DFT results

1. argutite (germanium dioxide), applied [001]–[100] shear of +4.5%: rigid-ion Morse (force field) (remark: without LO-TO splitting) top zone-centre optical mode 978 1/cm; vs expt.: unstrained GeO2 (rutile, P42/mnm): highest zone-centre phonon = 870 cm⁻¹ (B2g Raman)
2. zinc-blende AlAs [F-43m]: GFN1-xTB (tight binding) volume per atom 22 A^3/atom; vs expt.: volume = 22.67 Å³/atom (diffraction)
3. MgIr$_{2}$Ga [Fm$\bar{3}$m]: HSE lowest q = 0 optical phonon frequency ν$_{opt}$ (minus sign if imaginary) 154.7 1/cm
4. TaPt$_{2}$Al [P4/mmm]: vdW-DF3-opt1 lowest q = 0 optical phonon frequency ν$_{opt}$ (minus sign if imaginary) 82.22 1/cm
5. LiAuP2 [C2/m]: PET-MAD-S 1.6 (machine-learned potential) bulk elastic modulus 43 GPa
6. SrPt$_{3}$P [P4mm]: vdW-DF2 mean density of states in a window of roughly ±0.2 eV centred on E$_{F}$ 0.621 states/eV per atom
7. Fe2CoGa [F-43m]: AM05 total magnetic moment per atom 1.2 Bohr magnetons per atom; vs expt.: Fe2CoGa (L2_1, Fm-3m): saturation moment per atom = 1.27 μB
8. ordered Ga$_{0.5}$Al$_{0.5}$BN$_{2}$ [Amm2], under biaxial strain of -1.5% in the (001) plane: HSE volume per atom 8 A^3/atom